crystal & space group & system & measured & theory & result \\
\hline
Ca2Ni3Ge2 & Pmma & - & a = 9.097, b = 4.014, c = 7.019 Å (X-ray diffraction, on the paper's own axes) & DFT (PBE) & cell length a 9.024 Å; unit-cell parameter b 4.006 Å; c lattice constant 7.017 Å \\
TaNbSe$_5$ & Cm & - & - & DFT (PBE) & cell length a 10.17 Å; unit-cell parameter b 8.614 Å; c lattice constant 6.694 Å; theoretical density 4.979 g/cc; mean nearest-neighbour (NN) spacing 2.402 Å; conventional unit-cell parameter β 130.5 deg \\
TaNb$_5$N$_6$ & P$\bar{6}$2m & -1.6% biaxial strain in the (0001) plane & - & DFT (PBEsol) & cell length a 5.036 Å; c lattice constant 5.564 Å; theoretical density 9.912 g/cc; mean nearest-neighbour (NN) spacing 2.174 Å; shortest Ta–neighbor distance in the first coordination shell 2.169 Å; longest Ta–X distance (X = first-shell neighbor) 2.169 Å \\
Pb2ZnTe3 & I4/mmm & at 1 GPa & - & DFT (r2SCAN) & cell length a 4.498 Å; c lattice constant 18.33 Å; theoretical density 7.721 g/cc; mean nearest-neighbour (NN) spacing 2.881 Å; shortest Te–neighbor distance in the first coordination shell 2.720 Å; longest Te–X distance (X = first-shell neighbor) 3.181 Å \\
CdZn5S6 & P3m1 & +1% biaxial strain in the (0001) plane & - & DFT (PBE) & cell length a 3.936 Å; c lattice constant 19.14 Å; theoretical density 4.085 g/cc; mean nearest-neighbour (NN) spacing 2.373 Å; shortest Cd–neighbor distance in the first coordination shell 2.507 Å; longest Cd–X distance (X = first-shell neighbor) 2.555 Å \\
Mg$_2$CdO$_3$ & Immm & -3% biaxial strain in the (001) plane & - & DFT (PBEsol) & cell length a 2.993 Å; unit-cell parameter b 4.314 Å; c lattice constant 9.582 Å; theoretical density 5.611 g/cc; mean nearest-neighbour (NN) spacing 2.082 Å; shortest Cd–neighbor distance in the first coordination shell 2.157 Å \\
Pt2Si & P63/mmc & at 6 GPa & Pt2Si (α, ZrH2 type, I4/mmm) at ambient pressure: density 15.196 g/cm³ (at 34 at.% Si, X-ray density) & DFT (PBE) & cell length a 4.076 Å; theoretical density 15.76 g/cc; mean nearest-neighbour (NN) spacing 2.505 Å; shortest Si–neighbor distance in the first coordination shell 2.353 Å; longest Si–X distance (X = first-shell neighbor) 2.353 Å; dilatation ΔV/V -3.295 % \\
PbCdSSe & P3m1 & -1% uniaxial strain along [11-20] & - & DFT (r2SCAN) & cell length a 4.069 Å; c lattice constant 7.009 Å; theoretical density 7.170 g/cc; mean nearest-neighbour (NN) spacing 2.845 Å; shortest S–neighbor distance in the first coordination shell 2.738 Å; longest S–X distance (X = first-shell neighbor) 3.054 Å \\
Sr$_2$ZrTiO$_6$ & P4/mmm & at 4 GPa & - & DFT (PBEsol) & cell length a 4.006 Å; c lattice constant 7.944 Å; theoretical density 5.346 g/cc; mean nearest-neighbour (NN) spacing 2.119 Å; shortest Ti–neighbor distance in the first coordination shell 1.895 Å; longest Ti–X distance (X = first-shell neighbor) 2.003 Å \\
HfWN & Cm & - & - & DFT (PBE) & cell length a 5.337 Å; unit-cell parameter b 9.217 Å; c lattice constant 4.986 Å; theoretical density 15.29 g/cc; mean nearest-neighbour (NN) spacing 2.131 Å; conventional unit-cell parameter β 90.01 deg \\
SrFe$_2$B$_2$O$_6$ & I4/mcm & - & - & PBE+U & cell length a 9.329 Å; c lattice constant 6.812 Å \\
Li$_2$NbOsS$_6$ & R$\bar{3}$ & at 8 GPa & - & DFT (PBEsol) & cell length a 5.882 Å; c lattice constant 15.51 Å; theoretical density 5.248 g/cc; mean nearest-neighbour (NN) spacing 2.309 Å; shortest Nb–neighbor distance in the first coordination shell 2.382 Å; longest Nb–X distance (X = first-shell neighbor) 2.382 Å \\
ordered WSe$_{0.25}$Te$_{1.75}$ & Pm & +3% biaxial strain in the (001) plane & - & PBE+D3(BJ) & cell length a 6.384 Å; unit-cell parameter b 3.565 Å; c lattice constant 13.10 Å; theoretical density 9.515 g/cc; mean nearest-neighbour (NN) spacing 2.733 Å; shortest Se–neighbor distance in the first coordination shell 2.660 Å \\
body-centered cubic Ti & - & - & a = 3.33 Å (β (bcc)), density 4.35 g/cm³ (β, bcc, high-temperature phase) & DFT (PBE) & cell length a 3.250 Å; theoretical density 4.632 g/cc; mean nearest-neighbour (NN) spacing 2.814 Å \\
Ag$_5$As & R32 & +0.8% biaxial strain in the (0001) plane & - & DFT (PBEsol) & cell length a 5.073 Å; c lattice constant 13.80 Å; theoretical density 9.952 g/cc; mean nearest-neighbour (NN) spacing 2.847 Å; shortest As–neighbor distance in the first coordination shell 2.854 Å; longest As–X distance (X = first-shell neighbor) 2.929 Å \\
ordered Sn$_{0.25}$Ge$_{0.75}$ & P$\bar{6}$m2 & -2% biaxial strain in the (0001) plane & - & DFT (r2SCAN) & cell length a 4.090 Å; c lattice constant 13.79 Å; theoretical density 5.594 g/cc; mean nearest-neighbour (NN) spacing 2.486 Å; shortest Sn–neighbor distance in the first coordination shell 2.568 Å; longest Sn–X distance (X = first-shell neighbor) 2.827 Å \\